Calculated properties

| crystal | space group | system | theory | remark | result | measured |
|---|---|---|---|---|---|---|
| CdBe4S3Se2 | R3m | (11-20) surface, 7.2 Å film | HSE06 hybrid DFT | - | calculated E_g (direct) 3.736 eV | - |
| InGa3Al2N6 | P3m1 | - | DFT (PBE) | - | cell length a 3.242 Å; lattice parameter c 15.89 Å | - |
| FeB-type titanium monosilicide(100) slab | - | d_slab = 9.7 Å | WC | - | vacuum work function 2.7 eV | - |
| WNbO₄(100) slab | Cmmm, orthorhombic | d_slab = 7.0 Å | r2SCAN meta-GGA | - | vacuum work function 5.3 eV | - |
| AlGa₂Sb₃(112̄0) slab | P3m1, trigonal | d_slab = 6.6 Å | DFT (PBE) | - | surface energy σ 0.5 J m-2 | - |
| MoW₂TeS₃Se₂ | - | two-dimensional structure | DFT (PBEsol) | doubtful | electron affinity 3.4 eV | - |
| Li2HfO3 | C2/m | Nb substituting for Hf, 16.7% Nb | DFT-LDA | doubtful | net spin magnetisation per cell 0.925 Bohr magnetons; maximum spin magnetic moment on a single atom 0.543 Bohr magnetons | - |
| rhombohedral germanium(II) telluride | - | - | DFT (PBEsol) | - | cell volume per atom 26 Å^3/atom | GeTe (Fm-3m): volume 27.16 Å³/atom (diffraction) |
| CoCuAl | F-43m | (110) surface, 9.8 Å film | DFT (PBEsol) | - | electronic DOS in a window of about ±0.2 eV centered on the Fermi energy 1.025 states/eV per atom; spin polarization P close to the Fermi level -42.46 %; maximum spin magnetic moment on a single atom 1.179 Bohr magnetons | - |
| ordered Sr₀.₅Ca₀.₅Mg₂(101̄0) slab | P6₃mc, hexagonal | d_slab = 11.0 Å | DFT (PBEsol) | - | average nearest-neighbor distance ⟨d_NN⟩ 3.255 Å; slab thickness between the outermost nuclei 9.198 Å; minimum interatomic distance 3.085 Å | - |
| ordered CsSn₀.₅Ge₀.₅Br₃ | P4/mmm, tetragonal | - | PET-OMat-S (machine-learned potential) | - | polycrystalline shear modulus in the Voigt-Reuss-Hill approximation 9.99 GPa; VRH Young's modulus 25.83 GPa; stiffness matrix element C11 45.22 GPa; stiffness matrix element C12 8.37 GPa; stiffness matrix element C13 8.53 GPa; stiffness matrix element C33 44.95 GPa | - |
| Mo₂WC₃ | Cm, monoclinic | - | PET-OMat-S (machine-learned potential) | - | wavenumber of the lowest-lying optical phonon at the Brillouin zone centre (negative if imaginary) 202.2 cm-1 | - |